Simulation summary

compound  space group  system  theory  remark  result  measured
Al3 B2 P5  R3m, No. 160  -  DFT-LDA  -  mean electron mass 0.35 electron masses  -
Rh2 V1  Cmcm, No. 63  -  DFT (r2SCAN)  -  lowest optical phonon at the zone centre (negative if imaginary) 74.66 cm⁻¹  -
Ga1 Hf1 Ir1  F-43m, No. 216  -  vdW-DF2  without LO-TO splitting  top optical phonon 142 cm⁻¹  -
Al2 Sr1 Te4  Cccm, No. 66  -  DFT (PBEsol)  -  mean electron mass 0.28 electron masses  -
Al4 N3 P1  P-43m, No. 215  -  revPBE0  doubtful  calculated smallest direct gap 1.425 eV  -
C4 Hf1 Mo1 Ti2  P2/m, No. 10  -  PET-MAD-S 1.6 (machine-learned potential)  -  volume 10.7 Å³ per atom  -
Al1 As1 B3 Sb3  Amm2, No. 38  under 1.5 GPa  SevenNet-l3i5 (machine-learned potential)  without LO-TO splitting  top optical phonon 643 cm⁻¹  -
Cr3 V2  I4/mmm, No. 139  (110) in-plane biaxial strain of +1%, no out-of-plane cell relaxation  r2SCAN+rVV10  -  density of states within about 0.2 eV of the Fermi level 0.659 states/eV per atom; energy relative to the unstrained cell 4.047 meV/atom; mean in-plane stress, positive in tension 5.210 GPa  -
Mo4C3  R3m  -  HSE12  -  density of states within about 0.2 eV of the Fermi level 0.331 states/eV per atom  -
Hf1 In1 Ir1 Rh1  I-4m2, No. 119  -  MACE-MPA-0 (machine-learned potential)  -  bulk modulus 191 GPa  -
Au2Sb  P63/mmc  -  hybrid DFT (HSE06)  -  density of states within about 0.2 eV of the Fermi level 0.300 states/eV per atom  -
La3 Ni2  Fmmm, No. 69  -  DFT (PBEsol)  -  density of states within about 0.4 eV of the Fermi level 1.160 states/eV per atom; highest zone-centre vibration of the computed cell 113.7 cm⁻¹  -
Al1 As2 Ga5 P4  P3m1, No. 156  -  WC  -  volume 21.6 Å³ per atom  -
Mo3 S4 Te4 Ti1  P3m1, No. 156  uniaxial ε_[11-20] = +1%, ε⊥ = 0  rVV10  without LO-TO splitting  top optical phonon 397 cm⁻¹  -
La1 Si3 Zr1  P6_3/mmc, No. 194  -  DFT (PBEsol)  without LO-TO splitting  top optical phonon 476 cm⁻¹  -
AuGaS2  P42/m  -  r2SCAN+rVV10  doubtful: it includes the strain energy of another functional's geometry  energy of formation -0.50 eV per atom  -
silver indium telluride  R3m, No. 160  -  PET-OMat-S (machine-learned potential)  -  volume 35.3 Å³ per atom  AgInTe2 (I-42d): volume 33.02 Å³/atom (diffraction)
Cd1 Hf1 N2  I4_1/amd, No. 141  lattice fixed to that of MgHfN2  PET-OMat-S (machine-learned potential)  without LO-TO splitting  top optical phonon 602 cm⁻¹  -
HfAl2Mn3  P4/mmm  -  AM05  -  density of states within about 0.2 eV of the Fermi level 1.053 states/eV per atom; spin polarisation near the Fermi level -37.41 %; largest spin moment on one atom 2.786 μB  -
Hf2 Mo3 Nb1  R-3m, No. 166  -  hybrid DFT (HSE06)  doubtful: it includes the strain energy of another functional's geometry  energy of formation -0.13 eV per atom  -
Cs1 In1 O8 W2  P-3m1, No. 164  biaxial ε∥ = -1%, (10-10) plane  DFT (r2SCAN)  -  lowest optical phonon at the zone centre (negative if imaginary) -40.95 cm⁻¹; mean electronic relative permittivity 2.719; long-wavelength refractive index (mean over directions) 1.649  -
Mg1 Se2 Sn1  R-3m, No. 166  -  hybrid DFT (HSE06)  -  calculated smallest direct gap 0.896 eV  -
Ni5 Sc1  F-43m, No. 216  -  hybrid DFT (HSE06)  -  bulk modulus 173 GPa  -
Al4 Au1 In1 Y1  P4/mmm, No. 123  -  SevenNet-l3i5 (machine-learned potential)  -  volume 20.2 Å³ per atom  -